First-principles data

BaSrTi2O6 (P4/mmm), +1% uniaxial strain along [001] | DFT (PBE) | calculated band gap: 1.7 eV [experiment: Ba0.5Sr0.5TiO3 (alloy, Pm-3m): optical gap 3.05 eV (film, spin-coated at 5500 rpm on Si, annealed at 850 C, Tauc plot from reflectance)]
rhombohedral Au-Al compound AuAl (R-3m) | DFT (LDA) | bulk modulus B: 130 GPa
Al4PAs3 (Amm2) | PET-MAD-S 1.6 (machine-learned potential) | GH: 41.83 GPa | Young's modulus E in the Hill approximation: 104.7 GPa | Poisson's ratio from the Hill-averaged bulk and shear moduli: 0.252 | Vickers hardness (empirical model): 6.317 GPa | longitudinal sound velocity vl (polycrystalline): 6.105 km/s | polycrystalline shear wave velocity: 3.517 km/s
tetragonal magnesium zinc oxide (MgZnO2) (P4/mmm), -2.25% (100) biaxial strain, out-of-plane dimension fixed | HSE06@PBE | calculated lowest direct band-gap energy E_dir: 4.553 eV [experiment: MgZnO2 (alloy, P63mc): band gap 4.5 eV (film)]
TiSSe, two-dimensional structure, in the HfSSe lattice | rSCAN | calculated lowest direct band-gap energy E_dir: 0.543 eV
Sr2TiMnO6 (P4/mmm) | MACE-MPA-0 (machine-learned potential) (remark: not the ground state) | V/N: 12 A^3/atom
NaCl-type RbBr, uniaxial strain ε = -3% along [001] | PBE+D3(BJ) | direction-averaged hole mass mh (harmonic mean): 1.262 m_0 | E(ε) − E(0): 5.873 meV atom⁻¹ | longitudinal stress in uniaxial tension (+) or compression (−): -1.343 GPa
Gd2O3 (P-4m2) | DFT (r2SCAN) | lowest zone-centre optic mode frequency (negative when imaginary): 96.41 1/cm
monoclinic Ga2NAs (C2/m) | DFT (PBEsol) | N(E) within ~0.2 eV of EF: 0.123 states/eV per atom
wurtzite CuCl (P63mc) | GW (G₀W₀@PBE) | calculated lowest direct band-gap energy E_dir: 1.672 eV [experiment: CuCl (F-43m): band gap 3.4 eV (direct)]
monoclinic aluminum telluride (Al6Te7) (P21/m) | hybrid DFT (HSE06) | calculated band gap: 0.0 eV
tetragonal HfSiGe2 (P-4m2) | PET-OMat-S (machine-learned potential) (remark: without LO-TO splitting) | top zone-centre optical mode: 336 1/cm
ScSbSeTe2, two-dimensional structure, both in-plane lattice constants changed by +2.4% | DFT (PBEsol) (remark: doubtful) | ionization potential (IP): 5.8 eV
zinkosite (ZnSO4), (100) biaxial strain, ε = -3% | PET-MAD-S 1.6 (machine-learned potential) | V/N: 11 A^3/atom [experiment: unstrained ZnSO4 (Pnma): volume 11.55 Å³/atom (diffraction)]
hexagonal Al-V compound AlV (P-6m2) | DFT (PBEsol) | N(E) within ~0.2 eV of EF: 0.701 states/eV per atom | average band velocity magnitude at EF: 3.636 10⁵ m/s
chalcopyrite CuInSe2 (I-42d), uniaxial strain ε = +0.75% along [110] | DFT (PBE) | E(ε) − E(0): 0.235 meV atom⁻¹ | longitudinal stress in uniaxial tension (+) or compression (−): 0.438 GPa